DFT results

| crystal | space group | system | observed | theory | result |
|---|---|---|---|---|---|
| Cu$_{3}$NbO$_{4}$ | I-42m, tetragonal | - | - | r2SCAN | formation energy from the elements -1.36 eV atom⁻¹ |
| Th$_{2}$C$_{2}$Bi | C2/c, monoclinic | - | - | r2SCAN | volume per atom 22.7 Å^3/atom |
| monoclinic ZnWO$_{4}$ | - | - | - | r2SCAN | calculated band gap 3.29 eV |
| PaCl5 | C2/c | - | density 3.74 g/cm³ (monoclinic) | optB86b-vdW | mass density 3.79 g/cm³; E$_{compound}$ − E$_{competing}$ phases -193 meV/atom |
| Fe$_{5}$Co$_{3}$ | Im-3m, cubic | - | - | r2SCAN | maximum local magnetic moment 2.96 μ_B; magnetic polarization J 2.43 T; magnitude of the spin polarization at the Fermi level 9 %; E(lowest non-FM order) − E(FM) 219 meV per magnetic atom |
| Ca3MoO6 | R-3 | (11-20) surface | - | r2SCAN | surface energy 0.95 J/m^2 |
| Th$_{3}$B$_{2}$N$_{3}$ | Cmmm, orthorhombic | - | - | derived from the RPA on the volume (on r2SCAN's orbitals) | thorium mass per unit volume (RPA) 10.04 g/cm³ |
| MgFe4Al | F-43m | - | - | r2SCAN | maximum local magnetic moment 2.62 μ_B; magnetic polarization J 1.37 T; magnitude of the spin polarization at the Fermi level 34 %; E(lowest non-FM order) − E(FM) 38 meV per magnetic atom |
| Sc$_{3}$In$_{5}$ | Cmmm, orthorhombic | - | - | r2SCAN | formation energy from the elements -0.47 eV atom⁻¹ |
| MnCo5Ga6 | Immm | - | - | r2SCAN | K$_{0}$ 165 GPa |
| Y$_{2}$WO$_{6}$ | P4$_{2}$/mnm, tetragonal | - | Y2WO6 (P2/c): formation enthalpy -2929 kJ/mol | r2SCAN | formation energy from the elements -3.23 eV atom⁻¹ |
| K$_{3}$Cu$_{3}$P$_{2}$ | R-3m, rhombohedral | - | volume 23.53 Å³/atom (diffraction) | r2SCAN | volume per atom 23.2 Å^3/atom |
| HfTa$_{3}$N$_{6}$ | P2$_{1}$/m, monoclinic | - | - | r2SCAN | shear elastic modulus 178 GPa; elastic modulus (E) 452 GPa |
| chalcopyrite ZnSiAs2 | I-42d | - | smallest direct gap 2.13 eV (chalcopyrite, 300 K, A transition, pseudodirect material) | HSE06 | calculated E$_{g}$^dir 1.77 eV |
| C$_{2}$N$_{2}$S$_{3}$ | Pnma, orthorhombic | - | - | r2SCAN+rVV10 | mass density 1.90 g/cm³; cohesive energy E$_{c}$ 4.44 eV atom⁻¹ |
| AgMgGaSe$_{3}$ | C222$_{1}$, orthorhombic | - | - | HSE06 | calculated band gap 2.06 eV |
| Hf5Te4 | I4/m | (210) surface | - | r2SCAN+rVV10 | WF 3.45 eV |
| half-Heusler TiNiSb | - | - | - | r2SCAN | shear elastic modulus 66 GPa; elastic modulus (E) 169 GPa |
| ZnBeSi$_{2}$N$_{4}$ | I-4, tetragonal | - | - | r2SCAN | formation energy from the elements -1.13 eV atom⁻¹ |
| B2 MgAu | Pm-3m | - | - | r2SCAN | mass density 10.50 g/cm³; E$_{compound}$ − E$_{competing}$ phases -52 meV/atom; cohesive energy E$_{c}$ 3.18 eV atom⁻¹; density of states at the Fermi level 0.27 per eV per atom |
| LiMnO$_{4}$·3H$_{2}$O | P6$_{3}$mc, hexagonal | - | density 2.06 g/cm³ | derived from the RPA on the volume (on r2SCAN's orbitals) | density calculated in the random-phase approximation 2.179 g/cm³ |
| BaGdCuTe$_{3}$ | Cmcm, orthorhombic | - | - | r2SCAN | mass density 6.42 g/cm³; E$_{compound}$ − E$_{competing}$ phases -33 meV/atom; cohesive energy E$_{c}$ 4.26 eV atom⁻¹ |
| ErNiAl$_{4}$ | Cmcm, orthorhombic | - | - | r2SCAN | formation energy from the elements -0.58 eV atom⁻¹ |
| Rb$_{3}$BP$_{2}$ | C2/c, monoclinic | - | - | r2SCAN | mass density 2.79 g/cm³; E$_{compound}$ − E$_{competing}$ phases -132 meV/atom; cohesive energy E$_{c}$ 3.08 eV atom⁻¹ |